According to r2SCAN+rVV10, MoVTe4 (P-6m2, #187) (remark: doubtful: so small a gap may close between the k-points) has a calculated E_gap of 0.08 eV.
According to revPBE, rock-salt CaTe (Fm-3m) (+2% uniaxial strain along [001], other dimensions held) has a calculated E_gap of 1.56 eV. Experiment gives unstrained CaTe (Fm-3m) an optical gap of 4.1 eV.